Calculated properties

compound & space group & case & measured & theory & remark & mean atomic volume [A^3/atom] \\
\hline
Mo2 Ta1 & P-3m1 & - & - & EAM (force field) & - & 16.3 \\
Al3 Cu1 & Pm-3m & - & - & PET-OMAD-S (machine-learned potential) & - & 14.7 \\
chalcopyrite lithium gallium telluride & I-42d & - & - & PET-OMAD-S (machine-learned potential) & - & 29.3 \\
C1 Hf2 N2 V1 & P3m1 & - & - & GGA-PBEsol & - & 10.7 \\
carbon & Fd-3m & biaxially strained by +2% in the (001) plane & unstrained C (Fd-3m): volume = 5.67 Å³/atom (diffraction) & Tersoff (force field) & - & 5.9 \\
CaAl2Si2-type BaCd2As2 & P-3m1 & - & - & PET-OMAD-S (machine-learned potential) & - & 26.8 \\
As1 K1 Zn1 & P63/mmc & - & volume = 26.43 Å³/atom (diffraction) & PET-OMat-S (machine-learned potential) & - & 27.4 \\
Ga2 In1 N4 Sc1 & P4mm & - & - & PET-OMAD-S (machine-learned potential) & - & 10.8 \\
WMo2 & P-3m1 & - & - & PET-MAD-S 1.6 (machine-learned potential) & - & 15.9 \\
Os & P63/mmc & -0.8% biaxial strain in the (0001) plane & unstrained Os (P63/mmc): volume = 13.98 Å³/atom (diffraction) & SevenNet-0 (machine-learned potential) & - & 14.3 \\
rock-salt zirconium nitride & Fm-3m & - & volume = 11.99 Å³/atom (diffraction) & WC & - & 11.8 \\
Os1 Ru2 Ti3 & P-3m1 & - & - & GGA-PBEsol & - & 14.2 \\
tantalum diantimonide & I4/mcm & - & - & DFT-LDA & - & 21.2 \\
fluorite-type cobalt disilicide & Fm-3m & [001] axis strained uniaxially by -1% & unstrained CoSi2 (Fm-3m): volume = 12.87 Å³/atom (diffraction) & GGA-PBEsol & - & 12.5 \\
silver & Fm-3m & - & volume = 17.05 Å³/atom (293 K, diffraction) & GGA-PBE & - & 17.9 \\
cubic boron arsenide & - & biaxially strained by -0.8% in the (111) plane & unstrained BAs (F-43m): volume = 13.63 Å³/atom (diffraction) & BLYP & - & 14.3 \\
B1 sodium fluoride & - & [110] axis strained uniaxially by -3% & unstrained NaF (Fm-3m): volume = 12.44 Å³/atom (303 K, diffraction) & GGA-PBEsol & - & 12.2 \\
Al1 As1 B1 N1 & R3m & - & - & r2SCAN meta-GGA & - & 12.4 \\
zirconia & P42/nmc & [110] axis strained uniaxially by +1% & unstrained ZrO2 (P42/nmc): volume = 11.13 Å³/atom (diffraction) & rigid-ion Morse (force field) & doubtful & 11.1 \\
zinc-blende ZnS & - & at 2.5 GPa & ZnS (F-43m) at ambient pressure: volume = 19.78 Å³/atom (diffraction) & GGA-PBEsol & - & 18.6 \\
rutile tin dioxide & P42/mnm & at 12 GPa & SnO2 (P42/mnm) at ambient pressure: volume = 11.92 Å³/atom (diffraction) & GGA-PBE & - & 11.9 \\
tantalum & Im-3m & biaxially strained by -0.5% in the (001) plane & unstrained Ta (Im-3m): volume = 18.06 Å³/atom (diffraction) & GGA-PBE & - & 18.2 \\
fluorite CdF2 & Fm-3m & - & volume = 13.03 Å³/atom (diffraction) & WC & - & 13.1 \\
BN & F-43m & -1% biaxial strain in the (001) plane & unstrained BN (F-43m): volume = 5.91 Å³/atom (diffraction) & BLYP & - & 6.0 \\
fcc gold & - & - & volume = 16.88 Å³/atom (293 K, diffraction) & r2SCAN meta-GGA & - & 17.5 \\
Ca1 P2 Rh2 & I4/mmm & - & - & DFT-LDA & - & 15.1 \\
Al2 As3 In1 & P3m1 & - & - & PET-OMAD-S (machine-learned potential) & - & 24.6 \\
rock-salt BaTe & Fm-3m & - & volume = 42.62 Å³/atom (diffraction) & optB88-vdW & - & 43.4 \\
rock-salt RbF & Fm-3m & - & volume = 22.43 Å³/atom (diffraction) & GGA-PBE & - & 23.6 \\
GeSiC2 & P-4m2 & -1% biaxial strain in the (100) plane & - & GGA-PBE & - & 11.2 \\
niobium phosphide & I41md & at 6 GPa & - & r2SCAN meta-GGA & - & 15.5 \\
tetragonal tin monophosphide & - & - & - & GGA-PBEsol & - & 21.7 \\